At the DFT-PBE level, Na6CTe (P-6m2) shows a unit-cell parameter a of 5.094 angstrom, a unit-cell edge length c of 9.204 angstrom, a theoretical density of 2.228 g/cm3 and an average distance from each atom to its closest neighbor of 2.717 angstrom.

At the DFT-PBE level, Co<sub>2</sub>Ag<sub>2</sub>AlAs (P3m1) (uniaxial [0001] strain of +1.5%) shows a unit-cell parameter a of 4.031 angstrom, a unit-cell edge length c of 6.615 angstrom, a theoretical density of 7.767 g/cm3, an average distance from each atom to its closest neighbor of 2.440 angstrom, a shortest bond length from Al to its first coordination sphere of 2.332 angstrom and a maximum first-shell Al–neighbour separation r<sub>max</sub> of 2.332 angstrom.

At the rVV10 level, AlB3N4 (C2/m) shows a unit-cell parameter a of 9.136 angstrom, a lattice parameter b of 5.270 angstrom, a unit-cell edge length c of 6.718 angstrom, a theoretical density of 2.571 g/cm3, an average distance from each atom to its closest neighbor of 1.504 angstrom and an angle between the a and c axes of the conventional cell of 112.8 °.

In experiments on ZnWO4 (wolframite, P2/c), a = 4.68, b = 5.712, c = 4.933 Å (powder x-ray diffraction, on the paper's own axes). In experiments on unstrained ZnWO4 (sanmartinite, P2/c), the density is 7.872 g/cm³ (X-ray density). At the DFT-PBE level, ZnWO4 (P2/c) (-1% biaxial strain in the (100) plane) shows a unit-cell parameter a of 4.783 angstrom, a lattice parameter b of 5.760 angstrom, a unit-cell edge length c of 4.929 angstrom, a theoretical density of 7.660 g/cm3, an average distance from each atom to its closest neighbor of 1.890 angstrom and a shortest bond length from W to its first coordination sphere of 1.812 angstrom.

According to DFT-PBE, MgPt3N3F3 (Pm) (-1% biaxial strain in the (001) plane) has a unit-cell parameter a of 6.270 angstrom, a lattice parameter b of 2.990 angstrom, a unit-cell edge length c of 7.709 angstrom, a theoretical density of 8.566 g/cm3, an average distance from each atom to its closest neighbor of 1.919 angstrom and a shortest bond length from Pt to its first coordination sphere of 1.811 angstrom.

In the lab, unstrained HfO2 (tetragonal, P42/nmc) shows a density of 10010 kg/m³, or 10.01 g/cm³. At the DFT-r2SCAN level, HfO<sub>2</sub> (C2/m) (under biaxial strain of +0.8% in the (100) plane) shows a unit-cell parameter a of 13.01 angstrom, a lattice parameter b of 3.981 angstrom, a unit-cell edge length c of 7.017 angstrom, a theoretical density of 8.075 g/cm3, an average distance from each atom to its closest neighbor of 1.990 angstrom and a shortest bond length from O to its first coordination sphere of 1.912 angstrom.

At the DFT-r2SCAN level, Hf<sub>2</sub>WMo<sub>3</sub>N<sub>6</sub> (P3m1) shows a unit-cell parameter a of 2.925 angstrom, a unit-cell edge length c of 17.17 angstrom, a theoretical density of 11.91 g/cm3, an average distance from each atom to its closest neighbor of 2.204 angstrom, a shortest bond length from W to its first coordination sphere of 2.190 angstrom and a maximum first-shell W–neighbour separation r<sub>max</sub> of 2.205 angstrom.

According to DFT-PBEsol, TiNbN<sub>2</sub> (P4/mmm) (uniaxial [001] strain of +1.6%) has a unit-cell parameter a of 3.037 angstrom, a unit-cell edge length c of 4.359 angstrom, a theoretical density of 6.971 g/cm3, an average distance from each atom to its closest neighbor of 2.147 angstrom, a shortest bond length from Ti to its first coordination sphere of 2.147 angstrom and a maximum first-shell Ti–neighbour separation r<sub>max</sub> of 2.180 angstrom.

According to DFT (LDA), Cr3SnO8 (C2/m) (+2.25% biaxial strain in the (001) plane) has a unit-cell parameter a of 9.010 angstrom, a lattice parameter b of 6.056 angstrom, a unit-cell edge length c of 4.353 angstrom, a theoretical density of 5.630 g/cm3, an average distance from each atom to its closest neighbor of 1.889 angstrom and a shortest bond length from Cr to its first coordination sphere of 1.861 angstrom.

According to DFT-PBEsol, CdCoF<sub>4</sub> (Cmmm) (ISPIN = 1) has a unit-cell parameter a of 6.790 angstrom, a lattice parameter b of 6.810 angstrom, a unit-cell edge length c of 3.285 angstrom, a theoretical density of 5.407 g/cm3 and an average distance from each atom to its closest neighbor of 1.987 angstrom.

According to DFT-PBEsol, Au4InSn (C2) has a unit-cell parameter a of 8.704 angstrom, a lattice parameter b of 4.925 angstrom, a unit-cell edge length c of 6.495 angstrom, a theoretical density of 14.60 g/cm3, an average distance from each atom to its closest neighbor of 2.846 angstrom and an angle between the a and c axes of the conventional cell of 123.4 °.

According to DFT-PBEsol, Mn<sub>3</sub>Fe<sub>3</sub>Sn<sub>2</sub> (P-6m2) has a unit-cell parameter a of 5.393 angstrom, a unit-cell edge length c of 4.200 angstrom, a theoretical density of 8.942 g/cm3 and an average distance from each atom to its closest neighbor of 2.505 angstrom.

According to DFT-PBEsol, Si<sub>3</sub>C<sub>2</sub>Ge (I-4m2) has a unit-cell parameter a of 3.255 angstrom, a unit-cell edge length c of 14.84 angstrom, a theoretical density of 3.820 g/cm3 and an average distance from each atom to its closest neighbor of 1.987 angstrom.

When SiC (R3m) is measured, a = 3.08, c = 83.1 Å (33R). When SiC (hexagonal, P63mc) is measured, the density is 3.2 g/cm³ (300 K). At the DFT-PBEsol level, 39R-SiC (R3m) shows a unit-cell parameter a of 3.081 angstrom, a unit-cell edge length c of 98.23 angstrom, a theoretical density of 3.216 g/cm3, an average distance from each atom to its closest neighbor of 1.886 angstrom and a minimum distance from Si to any other atom of 1.885 angstrom.

According to DFT-PBEsol, Fe<sub>5</sub>Pt<sub>2</sub>Ni<sub>3</sub> (P4/mmm) (under biaxial strain of +0.5% in the (001) plane) has a unit-cell parameter a of 2.605 angstrom, a unit-cell edge length c of 17.64 angstrom, a theoretical density of 11.73 g/cm3, an average distance from each atom to its closest neighbor of 2.519 angstrom, a shortest bond length from Pt to its first coordination sphere of 2.605 angstrom and a maximum first-shell Pt–neighbour separation r<sub>max</sub> of 2.656 angstrom.

According to DFT-PBE, Tm6Ni13Cu4 (Im-3m) has a unit-cell parameter a of 8.809 angstrom.